Calculations on SbSBr [Pnma] with HSE06+D3 yield a V/N of 25.2 Å³/atom. Experiment gives it a volume of 26.01 Å³/atom (diffraction).